First-principles data

formula	symmetry	system	theory	remark	result	measured
stannite Cu$_2$MnSnSe$_4$	No. 121	-	r²SCAN	-	density of states within about 0.2 eV of the Fermi level 0.098 states/eV per atom; spin polarisation near the Fermi level 11.55 %; largest spin moment on one atom 4.160 μB	-
In$_3$Cu$_5$O$_4$	No. 6	-	PBE	doubtful: the gap is so narrow that the bands may be crossed or inverted	calculated smallest direct gap 0.144 eV	-
Y3GaN4	Pm-3m	-	PBE	doubtful: it includes the strain energy of another functional's geometry	formation energy -1.15 eV per atom	-
Ti$_2$SiO$_6$	No. 5	-3% [001] uniaxial strain, lateral dimensions fixed	rigid-ion Morse (force field)	-	energy relative to the unstrained cell 1.924 meV/atom; uniaxial stress, positive in tension -1.290 GPa	-
NbWSe2Te2	P-6m2	-	SCAN	doubtful: it includes the strain energy of another functional's geometry	formation energy -0.47 eV per atom	-
Mo2SeTe3	P3m1	-0.8% uniaxial strain along [0001]	rev-vdW-DF2	-	mean transverse strain 0.062 %	-
MgCaCl$_4$	-	two-dimensional (2D) nanosheet	PBE	-	ionization energy 8.17 eV	-
YNbSi$_2$	No. 31	-	PET-MAD-S 1.6 (machine-learned potential)	-	formation energy -0.73 eV per atom	-
MoRu$_2$IrO$_8$	No. 47	-	SCAN	doubtful	magnetic moment 0.14 μB per atom	-
Ag$_6$InSn	No. 123	+3% biaxial strain parallel to (001), zero out-of-plane strain	PBE	-	density of states within about 0.2 eV of the Fermi level 0.305 states/eV per atom	-
3C-SiC	No. 216	(001) in-plane biaxial strain of +2%	PET-OMat-S (machine-learned potential)	-	volume 10.8 Å³ per atom	unstrained SiC (F-43m): volume 10.35 Å³/atom (diffraction)
HfGe2Si3N8	Cm	-	HSE06@PBE	-	calculated band gap 2.87 eV	-
ordered GaTe$_{0.25}$Se$_{0.25}$S$_{0.5}$	No. 156	-	r²SCAN+D4	-	hole mass (harmonic mean over directions) 0.267 m_e	-
Rb$_4$Cu$_3$FeF$_{12}$	No. 38	-	PBE+U	-	largest spin moment on one atom 4.410 μB	-
ordered Zr$_{0.25}$Ti$_{0.75}$O$_2$	No. 21	+2% uniaxial strain parallel to [001]	GFN1-xTB (tight binding)	-	energy relative to the unstrained cell 2.133 meV/atom; uniaxial stress, positive in tension 3.117 GPa	-
LiAlO2	R-3m	-	PBEsol	-	volume 9.8 Å³ per atom	LiAlO2 (P41212): volume 10.43 Å³/atom (345 K, diffraction)